Pb2Si3 (space group C2/m) by r2SCAN meta-GGA (remark: without LO-TO splitting) => highest Γ-point phonon frequency 470 1/cm
SnV6Sb (space group Pm-3) by r2SCAN+SOC => DOS within ~0.2 eV of E_F 1.022 states/eV per atom
RbBC (space group P63/mmc) by PET-MAD-S 1.6 (machine-learned potential) => formation energy per atom 0.31 eV atom⁻¹
TaNbV4 (space group F-43m) by HSE06 hybrid DFT (remark: doubtful: the average over energy may be far from the value at the Fermi level itself, and can even change the other way) => DOS within ~0.2 eV of E_F 1.357 states/eV per atom
ordered In0.2Al0.8Sb (space group Cm) by r2SCAN meta-GGA => average nearest-neighbor distance at the 4-coordinate In site 2.814 angstrom
Ga3Nb3Ti3ZrHf2 (space group Cmm2) by r2SCAN meta-GGA => average distance between Zr and its 14 nearest neighbours 3.091 angstrom
Ba2Ga (space group I4/mmm) by HSE06 hybrid DFT => calculated band gap 0.00 eV
MgBaO2 (space group P4/nmm) by GGA-PBEsol => minimum optical phonon frequency ω_min at the Γ point (imaginary modes negative) 80.35 1/cm, mean electronic dielectric constant ε_∞ 4.050, long-wavelength refractive index n_∞ averaged over polarisation directions 2.013, n_e − n_o 0.068
GaZnPdRh (space group P4mm) by GGA-PBEsol => bulk resistivity at room temperature 9.2 uOhm cm
Al3P2As (space group Imm2), +0.5% biaxial strain in the (100) plane by PET-MAD-S 1.6+D3(BJ) (machine-learned potential) => atomic volume 21.1 Å^3/atom
Cu3Sc3SiSe8 (space group P-4), -3.6% biaxial strain in the (001) plane, other dimensions held by PET-OMAD-S (machine-learned potential) => minimum optical phonon frequency ω_min at the Γ point (imaginary modes negative) -33.40 1/cm
YLaRbKTe4 (space group P2/m) by DFT-LDA => atomic volume 35.4 Å^3/atom
HfCrAs2 (space group P-3m1), -2% (0001) biaxial strain by N12 => atomic volume 16.5 Å^3/atom
CdLi4N2 (space group R-3m) by GGA-PBEsol => electron effective mass m* 0.62 m_0
RbKAgTiOF5 (space group Imm2) by SevenNet-l3i5 (machine-learned potential) (remark: without LO-TO splitting) => highest Γ-point phonon frequency 868 1/cm
CsK3RbF5 (space group Cm) by PET-MAD-S 1.6+D3(BJ) (machine-learned potential) => isotropic aggregate V_S 2.085 km/s, elastic-constant Debye temperature T_D 252.6 K
MgCs2SiTe4 (space group I-42m) by PET-OMat-S (machine-learned potential) => Voigt–Reuss–Hill shear modulus 7.12 GPa, Young's modulus (Voigt–Reuss–Hill average) 18.44 GPa, elastic constant C11 25.22 GPa, elastic constant C12 9.75 GPa, elastic constant C13 5.41 GPa, elastic constant C33 45.92 GPa
Sc3GaN4 (space group I4/mmm), at 7.5 GPa by r2SCAN meta-GGA => minimum optical phonon frequency ω_min at the Γ point (imaginary modes negative) 108.3 1/cm
NiAuO2 (space group R-3m) by HSE06 hybrid DFT => magnetization M 0.25 μB per atom
NiRu2Y3 (space group P4/mmm), -1% (110) biaxial strain by GGA-PBEsol => minimum optical phonon frequency ω_min at the Γ point (imaginary modes negative) 65.66 1/cm
VP2 (space group C2/m) by BEEF-vdW => DOS within ~0.2 eV of E_F 0.158 states/eV per atom
Bi3YO4Se2 (space group Amm2), (001) biaxial strain, ε_∥ = +1%, ε_⊥ = 0 by mTASK => calculated minimum direct energy gap 2.901 eV
VMo3 (space group Fm-3m) by DFT-LDA => formation energy per atom -0.10 eV atom⁻¹
InP (space group I4/m), pressurized to 1 GPa by GGA-PBEsol (remark: without LO-TO splitting) => highest Γ-point phonon frequency 361 1/cm [measured: InP (zinc blende (B3), F-43m) at ambient pressure: highest zone-centre phonon 306.9 cm⁻¹ (confocal micro-Raman)]
Ba2Ge (space group Fm-3m) by r2SCANh => atomic volume 43.0 Å^3/atom [measured: Ba2Ge (Pnma): volume 38.42 Å³/atom (diffraction)]
Au2CuIr6Ta3 (space group Immm) by MACE-MPA-0 (machine-learned potential) => formation energy per atom -0.36 eV atom⁻¹
ordered HfIn0.5Al0.5 (space group I-4m2) by MACE-MPA-0 (machine-learned potential) => atomic volume 20.3 Å^3/atom
InSn (space group P4/mmm), +1% uniaxial strain along [100] by r2SCAN+SOC => DOS within ~0.2 eV of E_F 0.493 states/eV per atom, average v_F 11.69 10⁵ m/s
Al8CoSc2 (space group P4/mmm) by MACE-MPA-0 (machine-learned potential) => elastic constant C44 78.23 GPa, Poisson's ratio (Hill) 0.230, longitudinal acoustic velocity (polycrystalline average) 7.660 km/s, isotropic aggregate V_S 4.536 km/s, elastic-constant Debye temperature T_D 587.1 K
scheelite-type BaMoO4 (space group I41/a), +2.4% uniaxial strain along [100], other dimensions held by SOGGA11 => calculated band gap 4.31 eV [measured: unstrained BaMoO4 (scheelite, I41/a): optical gap 4.3 eV (powder, solid-state synthesis at 900 C, crystallite size 154 nm, UV-Vis absorption)]
NaLiTe (space group Pnma) by PET-OMat-S (machine-learned potential) => atomic volume 24.8 Å^3/atom [measured: volume 25.07 Å³/atom (diffraction)]
TiZrCSe (space group P-6m2) by HSE06 hybrid DFT => calculated band gap 0.00 eV